formula & symmetry & system & experimental value & theory & remark & result \\
\hline
hexagonal Ti4AlC3 & P63/mmc & iridium dissolved at low concentration & - & DFT-PBEsol & - & E_sol(Ir_Al) 0.10 eV; E_sol(Ir_Al) at the solubility limit 1.77 eV; volume change per Ir atom substituting for Al -4.1 Å^3 \\
K2PbO3 & Cmc21 & - & - & HSE06+D3 & - & formation energy -1.29 eV/atom \\
hexagonal Ti3V2Si3 & P63/mcm & - & - & DFT-r2SCAN & - & density 4.79 g/cm3; signed distance to the hull of all other phases (positive above) -33 meV atom⁻¹; electronic density of states at the Fermi level N(E_F) 0.44 per eV per atom \\
wurtzite InN & - & - & density 6.88 g/cm³ (hexagonal, 298 K), cohesive energy 3.86 eV per atom (heats of formation) & r2SCAN+rVV10 & - & density 6.92 g/cm3; signed distance to the hull of all other phases (positive above) -128 meV atom⁻¹; cohesive energy per atom 3.87 eV/atom \\
tetragonal BaAg2Hg2O4 & P4/nbm & - & volume 18.11 Å³/atom (diffraction) & DFT-r2SCAN & - & V/N 18.3 Å³/atom \\
orthorhombic Zr3AlO & Cmcm & - & - & r2SCAN+rVV10 & - & bulk elastic modulus 149 GPa \\
beta-MoB & - & - & MoB (I41/amd): formation enthalpy -104 kJ/mol (at 298 K) & DFT-r2SCAN & - & formation energy -0.51 eV/atom \\
Mo2BC & Cmcm & (010) surface & - & the study of adsorption in BEEF-vdW (on RPBE's structures) & - & Bayesian error estimate σ for the adsorption energy of hydrogen (BEEF-vdW) 0.09 eV; Bayesian error estimate σ for the adsorption energy of nitrogen (BEEF-vdW) 0.12 eV; spread of the difference between the H* and N* binding energies across the BEEF-vdW ensemble 0.12 eV \\
CaNb2O6 & P21/c & - & - & a search for surface states (r2SCAN) & - & calculated energy depth to which empty surface states extend into the bandgap 0.00 eV; calculated intrusion of filled surface bands into the bulk gap 0.48 eV; calculated combined extension of occupied and unoccupied surface states into the gap 0.48 eV \\
monoclinic BiIn2GaS6 & P21/m & interstitial Ga & - & the study of a defect in DD-RSH-CAM (with r2SCAN+rVV10's lattice and size correction) & - & distance of the deepest charge transition level from the closer band edge, calculated with DD-RSH-CAM 1.19 eV \\
rhombohedral Bi8Rh8O27 & R3m & neutral O monovacancy, O-rich limit & - & DFT-r2SCAN & - & energy of formation 1.69 eV \\
CaNi47Cu16 & I4/mmm & - & - & DFT-r2SCAN & - & V/N 10.9 Å³/atom \\
orthorhombic Ag3Al (121) surface & Pmmn & - & - & DFT-r2SCAN & - & work function φ 4.43 eV \\
hexagonal ScPd5 (10-13) surface & P6/mmm & - & - & DFT-r2SCAN & perhaps lowered by a distortion & γ_surf 0.91 J/m^2 \\
Nb16V15O76(AsO4) & Cm & - & - & DFT-r2SCAN & - & total magnetic moment per atom 0.00 μB per atom \\
Sc7Ru2Te2 & Imm2 & (010) surface & - & DFT-r2SCAN & - & work function φ 3.88 eV \\